Calculated properties

Ag2 Hg1 S4 Sn1 (I-42m, #121) | DFT-HSE06 | calculated band gap: 1.0 eV [measured: Ag2 Hg1 S4 Sn1 (wurtzite-stannite, Pmn21): band gap 1.32 eV]
F6 Rb1 Ta1 (Fm-3m, #225), +2% uniaxial deformation along [111] | DFT-PBEsol | V/N: 26 Å^3/atom
Bi1 Os1 Sb1 (Pmn2_1, #31) | PET-OMat-S+D3(BJ) (machine-learned potential) | bulk elastic modulus: 125 GPa
Al1 Cl7 Se1 (P1, #1), at a pressure of 8 GPa | r2SCAN+D3(BJ) | wavenumber of the lowest-lying optical phonon at the Brillouin zone centre (negative if imaginary): 75.41 cm-1
Ti3Al (Pmmn) | DFT-r2SCAN | electron-phonon resistivity at 300 K: 76 μΩ·cm [measured: Ti3Al (P63/mmc): resistivity 118 μΩ cm (295 K)]
ordered TiMoS2.5Se1.5 (P3m1, #156), shear strain of +2.25% between the [11-20] and [1-100] directions | rVV10 (remark: without LO-TO splitting) | highest Γ-point phonon frequency: 413 cm-1
In1 N7 Sc6 (I4/mmm, #139) | DD-RSH-CAM | calculated Eg (direct): 1.290 eV
HfSeTe (P3m1), +2.4% uniaxial strain along [11-20] | r2SCAN+D3(BJ) | a-axis lattice constant: 3.866 Å | cell parameter along the c axis: 19.46 Å | calculated density: 7.515 g/cm3 | average nearest-neighbor distance: 2.757 Å | shortest bond length from Te to its first coordination sphere: 2.855 Å | distance from tellurium to the furthest atom in its first coordination sphere: 2.895 Å
Sb1 Sr1 Ti1 (I4/mmm, #139) | MACE-MPA-0 (machine-learned potential) (remark: without LO-TO splitting) | highest Γ-point phonon frequency: 163 cm-1
In1 O4 Os1 (P2_1/c, #14) | DFT-HSE06 (remark: doubtful) | calculated band gap: 0.7 eV
As3 Ga1 In5 P3 (P3m1, #156) | DFT-r2SCAN | calculated Eg (direct): 0.330 eV
GeSe2 (I-42d), -1.5% biaxial strain in the (110) plane | DFT-r2SCAN | out-of-plane strain ε⊥ for the (110) orientation: 1.598 %
ordered Sn0.4Ge0.6S0.4Te0.6 (Cm, #8), +1% uniaxial deformation along [100] | DFT-HSE06 | calculated Eg (direct): 0.843 eV | elastic strain energy: 0.201 meV per atom | uniaxial stress (tension positive): 0.234 GPa
Au1 Pt2 Zn1 (I-4m2, #119), -3% equibiaxial strain in (001) | DFT-PBEsol (remark: without LO-TO splitting) | highest Γ-point phonon frequency: 183 cm-1
O9 Pb1 Ti4 (C2, #5), lattice fixed to that of PbGe4O9 | DFT-PBEsol | wavenumber of the lowest-lying optical phonon at the Brillouin zone centre (negative if imaginary): -25.29 cm-1
O6 Ru1 Sr2 Ti1 (I4/m, #87), at a pressure of 20 GPa | DFT-PBEsol | V/N: 11 Å^3/atom
antiperovskite Ca3NBi (Pm-3m), at 2 GPa | PET-OMAD-S (machine-learned potential) | lattice thermal conductivity at room temperature, averaged over x, y and z: 4.828 W/m-K | direction-averaged lattice contribution to the thermal conductivity at room temperature with every element isotopically pure: 4.892 W/m-K
Ga1 N5 Sc3 Y1 (R3m, #160) | PET-OMat-S (machine-learned potential) (remark: without LO-TO splitting) | highest Γ-point phonon frequency: 632 cm-1
As1 In4 N1 P2 (P3m1, #156) | DFT-HSE06 | calculated band gap: 0.0 eV
LaRh2Zn3 (P6/mmm), -1% uniaxial strain along [1-100] | DFT-r2SCAN | wavenumber of the lowest-lying optical phonon at the Brillouin zone centre (negative if imaginary): 86.22 cm-1
Os1 Sb2 (Pnnm, #58) | DFT-r2SCAN (remark: without LO-TO splitting) | highest Γ-point phonon frequency: 233 cm-1
As1 Cu3 S4 (P-43m, #215), +3% equibiaxial strain in (111) | optB86b-vdW | DOS within ~0.2 eV of EF: 0.410 states/eV per atom
Co4P4Se3S (R3) | PBEsol+U | reciprocal of the direction-averaged inverse hole effective mass: 0.313 m₀ | Hill shear modulus: 121.9 GPa | Young's modulus E in the Hill approximation: 289.3 GPa | maximum zone-centre vibrational frequency of the computational cell: 438.6 cm-1 | mixing enthalpy with respect to P213 CoPS and P213 CoPSe: 10.67 meV per atom | isotropic Poisson ratio (VRH): 0.187
In1 Sn2 Te3 (P-3m1, #164) | DFT-PBEsol (remark: doubtful) | ρab (phonon-limited, 300 K): 56.65 μΩ·cm | c-axis electron-phonon resistivity at room temperature: 45.03 μΩ·cm | λe-ph: 0.684 | average distance an electron travels between collisions at room temperature: 4.723 nm
ordered InGaTe0.5S2.5 (Cm, #8) | PET-OMAD-S+D3(BJ) (machine-learned potential) | E_form: -0.6 eV atom⁻¹
Ti2ZnIn (P4/mmm) | DFT-PBEsol | bulk elastic modulus: 115 GPa
Ac1 K1 Se2 (R-3m, #166), -1% equibiaxial strain in (0001) | DFT-PBEsol (remark: without LO-TO splitting) | highest Γ-point phonon frequency: 149 cm-1
Cu1 Ga1 Ir1 Pd1 (F-43m, #216) | DFT-HSE06 | E_form: -0.4 eV atom⁻¹
Pb3 Se4 Sr1 (Cmmm, #65) | PET-OMat-S (machine-learned potential) | E_form: -0.9 eV atom⁻¹
Ga1 In3 N3 Sb1 (Cm, #8) | SevenNet-0 (machine-learned potential) | maximum zone-centre vibrational frequency of the computational cell: 516.5 cm-1
Ca1 Ir1 Ru1 Si2 (I-4m2, #119) | PET-OMAD-S (machine-learned potential) | C44: 66.77 GPa | isotropic Poisson ratio (VRH): 0.260 | longitudinal wave velocity of the polycrystalline aggregate: 5.383 km/s | vt (polycrystal): 3.066 km/s | Debye temperature ΘD from the average sound velocity: 398.3 K
ordered FrCs0.5K1.5Br3 (C2/m, #12) | DFT-PBEsol | V/N: 41 Å^3/atom